Cs$_{3}$RbPb$_{4}$I$_{12}$ (Pm, #6) / r²SCAN / Voigt–Reuss–Hill shear modulus: 6.30 GPa / Young's modulus (Voigt–Reuss–Hill average): 16.24 GPa / maximum phonon frequency at Γ (simulation cell): 116.2 cm-1 / excess enthalpy over a mechanical mixture of Pnma CsPbI$_{3}$ and Pnma RbPbI$_{3}$: -0.098 meV per atom / Poisson's ratio from the Hill-averaged bulk and shear moduli: 0.290 / speed of sound (longitudinal, polycrystalline): 2.039 km/s
SrCdAsI (R-3m, #166), +2% equibiaxial strain in (0001), other strain components zero / HSE06+D3(BJ) / calculated energy band gap: 1.35 eV
Ti$_{5}$In$_{3}$ (Cmmm, #65) / PET-OMat-S (machine-learned potential) / enthalpy of formation: -0.12 eV atom⁻¹
hcp indium / TM / DOS within ~0.2 eV of E$_{F}$: 0.478 states/eV per atom / ⟨v$_{F}$⟩: 14.10 10⁵ m/s
CsCaP (P4/nmm, #129), (001)-plane biaxial strain: +0.5% / PET-OMat-S (machine-learned potential) / strain energy per atom: 0.245 meV per atom / average in-plane stress (tensile positive): 0.216 GPa
NiTi (P21/m), -1% uniaxial strain along [100] / HISS / volume: 13.2 A^3/atom [experiment: unstrained NiTi (P21/m): volume = 13.70 Å³/atom (diffraction)]
SrCaOTe (P6$_{3}$mc, #186) / vdW-DF2 / calculated energy band gap: 1.48 eV
Ir$_{2}$InSn (P4/mmm, #123) / HSE / C$_{33}$: 310.9 GPa / C$_{44}$: 42.99 GPa / Poisson's ratio from the Hill-averaged bulk and shear moduli: 0.362 / speed of sound (longitudinal, polycrystalline): 4.335 km/s / aggregate shear-wave velocity V$_{S}$: 2.014 km/s / Debye temperature from elastic constants: 264.0 K
RuO2 (P42/mnm) / r2SCAN+D3(BJ) / enthalpy of formation: -1.19 eV atom⁻¹ [experiment: formation enthalpy = -305 kJ/mol, or -1.054 eV/atom]
FeB-type hafnium monosilicide (Pnma, #62) / MACE-MPA-0 (machine-learned potential) / volume: 17.0 A^3/atom [experiment: volume = 16.97 Å³/atom (diffraction)]
LiVPtZn (F-43m) / GW (G₀W₀@r2SCAN) / calculated energy band gap: 0.58 eV
Pb$_{3}$Bi$_{2}$Te$_{6}$ (R-3m, #166) / r2SCAN+rVV10 / volume: 34.5 A^3/atom
Mg$_{6}$TiO$_{8}$ (Fm-3m, #225), under uniaxial strain of +1.5% in the [001] direction, other dimensions fixed / HSE (remark: without LO-TO splitting) / maximum zone-center phonon frequency (no LO-TO splitting): 680 cm-1
BaNiO3 (barium nickelate) (P6_3mc), +1.5% uniaxial strain along [11-20] / GGA-PBEsol / strain energy per atom: 1.197 meV per atom / uniaxial stress (tension positive): 1.940 GPa
TaNiSi (F-43m, #216) / LDA / DOS within ~0.2 eV of E$_{F}$: 0.730 states/eV per atom / ⟨v$_{F}$⟩: 3.880 10⁵ m/s
Hf$_{3}$ZrSe$_{5}$Te$_{3}$ (P3m1, #156), with the lattice vectors of Hf$_{3}$TiSe$_{5}$Te$_{3}$ / MN15-L / DOS within ~0.4 eV of E$_{F}$: 0.217 states/eV per atom